{"formula": "B6P (boron subphosphide)", "sg": "R-3m, #166", "case": "at 3 GPa", "xc": "PBE", "calculated minimum direct band gap [eV]": 2.511}
{"formula": "spinel trihafnium tetranitride", "xc": "PBEsol", "calculated minimum direct band gap [eV]": 0.884, "experiment": "Hf3N4 (I-43d): band gap = 1.8 eV (at an unstated temperature, by x-ray absorption and emission)"}